First-principles data

SevenNet-0 (machine-learned potential) run on TiMoPt4Ag2 [P-4m2] finished: ΔHf = -0.30 eV per atom
DFT (LDA) run on fluorite-type platinum dialuminide [Fm-3m] finished: DOS near EF (about ±0.2 eV) = 0.391 states/eV per atom, average Fermi velocity = 9.970 10⁵ m/s, G_VRH = 42.93 GPa, aggregate Young's modulus Y (VRH) = 117.2 GPa, elastic constant C11 = 193.3 GPa, elastic constant C12 = 121.0 GPa
DFT (r2SCAN) run on Pd6Cu2B [Fm-3m], ε_biax = +3% in the (001) plane, all other strains zero (remark: doubtful) finished: elastic strain energy = 24.59 meV atom⁻¹
SevenNet-0 (machine-learned potential) run on Lu4CO3 [Cmmm] (remark: without LO-TO splitting) finished: maximum zone-center phonon frequency (no LO-TO splitting) = 475 cm-1
DFT-PBEsol run on Zn6SSe2Te3 [Pm], ε_biax = +3% in the (001) plane, all other strains zero finished: mean NN distance = 2.493 Å, shortest Te–neighbor distance in the first coordination shell = 2.617 Å, longest Te bond length in the first coordination shell = 2.714 Å
GW (G0W0 from r2SCAN) run on C5H5BO4 [P21/c], +1.2% biaxial strain in the (001) plane finished: theoretical lowest direct bandgap = 5.393 eV
vdW-DF run on Ba4CaTe5 [R-3m] finished: average electron effective mass = 0.33 m_e
r2SCAN+D3(BJ) run on Ti2VReS8 [Imm2] (remark: without LO-TO splitting) finished: maximum zone-center phonon frequency (no LO-TO splitting) = 456 cm-1
SevenNet-l3i5 (machine-learned potential) run on C15 LaFe2 finished: G_VRH = 16.32 GPa, aggregate Young's modulus Y (VRH) = 46.46 GPa, elastic constant C11 = 116.1 GPa, elastic constant C12 = 93.77 GPa, elastic constant C44 = 21.02 GPa, νH = 0.423
DFT-PBEsol run on Mg2Pb2Zn3S7 [Cm] finished: atomic volume = 23.3 A^3/atom
DFT (r2SCAN) run on titanium(IV) sulfide [C2/m] finished: atomic volume = 22.1 A^3/atom [experiment: TiS2 (P-3m1): volume 19.14 Å³/atom (diffraction)]
hybrid DFT (HSE06) run on In3B2Sb5 [I-4m2] (remark: doubtful: it includes the strain energy of another functional's geometry) finished: ΔHf = 0.24 eV per atom